First-principles data

When PtCu2Zn8 [Imm2] is calculated with r2SCAN meta-GGA, the cell volume per atom is 13.9 Å^3/atom.

When CrCo5 [C2/m] is calculated with r2SCAN meta-GGA, the cell volume per atom is 11.1 Å^3/atom.

When K3Ga2(PO4)3 [Pna21] is calculated with r2SCAN meta-GGA, the cell volume per atom is 15.6 Å^3/atom. Experimentally, it has a volume of 15.47 Å³/atom (293 K, diffraction).

When ErNiGa4 [Cmcm] is calculated with r2SCAN meta-GGA, the cell volume per atom is 16.5 Å^3/atom.

When Ti4CuGa3 [P4/mmm] is calculated with r2SCAN meta-GGA, the cell volume per atom is 15.2 Å^3/atom.

We ran r2SCAN+rVV10 on AlNbBr8 [Cmcm] and found that its cell volume per atom is 31.6 Å^3/atom.

When YPd4Sn12 [Im-3] is calculated with r2SCAN meta-GGA, the cell volume per atom is 24.6 Å^3/atom.

We ran r2SCAN meta-GGA on AgMnPaS4 [Imma] and found that its cell volume per atom is 22.7 Å^3/atom.